Simulation summary

Crystal; Space group; Case; lab value; Theory; Remark; Result
GdMg4Pd4Ag; P4/m, #83; -; -; r2SCAN; -; "crystallographic density Dx 7.47 g/cm^3; ΔE vs. competing phases 31 meV atom⁻¹; cohesive energy (E_coh) 3.63 eV atom⁻¹; density of states at the Fermi level 0.36 per eV per atom"
KScBr4; P2/c; -; -; r2SCAN; -; volume per atom 34.9 Å³ per atom
titanium monohydride; F-43m, #216; -; -; r2SCAN; -; formation enthalpy -0.35 eV atom⁻¹
NaPt4Si3; P4/mmm, #123; -; -; r2SCAN; -; formation enthalpy -0.72 eV atom⁻¹
Ce3InN; Pm-3m, #221; -; -; PBE; -; volume per atom 24.0 Å³ per atom
OH3Br; R3m, #160; -; -; PBE; -; "crystallographic density Dx 1.95 g/cm^3; ΔE vs. competing phases -36 meV atom⁻¹; cohesive energy (E_coh) 3.06 eV atom⁻¹"
Cd3AsI3; Cm, #8; -; -; r²SCAN+rVV10; -; volume per atom 36.9 Å³ per atom
Co2PdCl6; P-3m1; -; -; r²SCAN+U; -; volume per atom 22.6 Å³ per atom
Ba4Bi2O; I4mm, #107; -; -; r²SCAN+rVV10; -; volume per atom 37.1 Å³ per atom
TiCo; Pm-3m; -; formation enthalpy -82.6 kJ/mol (298 K, direct synthesis calorimetry); PBEsol; -; formation enthalpy -0.40 eV atom⁻¹
ThGe2O6; P63/mcm; -; -; HSE06; -; calculated VBM–CBM gap 6.08 eV
La2CuRhO6; R-3, #148; transition: Curie; -; r²SCAN linear response; -; "Curie-Weiss temperature from linear response 370 K; magnon bandwidth from linear-response theory 432 meV; linear-response spin-wave stiffness constant 911 meV Å²"
ZnAl2Sb2Te; Imm2, #44; -; -; HSEsol; -; net magnetization 0.00 μ_B/atom
NaAlS2; I-42d, #122; -; -; HSE06; -; formation enthalpy -1.36 eV atom⁻¹
YFe4Ge2; P42/mnm; -; -; r2SCAN; -; "shear modulus μ 32 GPa; elastic modulus (E) 87 GPa"
K2MnSe2; Ibam, #72; -; -; PBE; -; net magnetization 0.00 μ_B/atom
BaV2F6; P63/mmc, #194; -; -; r²SCAN+U; -; calculated Eg^dir 2.94 eV
KCuF4; Cmcm, #63; -; -; HSE06; -; net magnetization 0.00 μ_B/atom
aluminum orthotantalate; I41md, #109; -; -; HSE06; -; net magnetization 0.00 μ_B/atom
LaPd3Pt2; Amm2, #38; -; -; r2SCAN; -; volume per atom 18.5 Å³ per atom
MnVO4; I41md, #109; -; -; HSE06; -; calculated VBM–CBM gap 1.63 eV
Ti5Ga3; P63/mcm, #193; -; -; r2SCAN; -; "crystallographic density Dx 5.66 g/cm^3; ΔE vs. competing phases 26 meV atom⁻¹; cohesive energy (E_coh) 4.47 eV atom⁻¹; density of states at the Fermi level 0.47 per eV per atom"
Heusler Rh2MnSn; -; -; -; r2SCAN; -; formation enthalpy -0.60 eV atom⁻¹
CoTi3S6; P-31c, #163; -; CoTi3S6 (phase not stated): saturation moment per atom 0.05 μB (saturation moment, per intercalated metal atom); r2SCAN; the magnetic order is undecided; net magnetization 0.00 μ_B/atom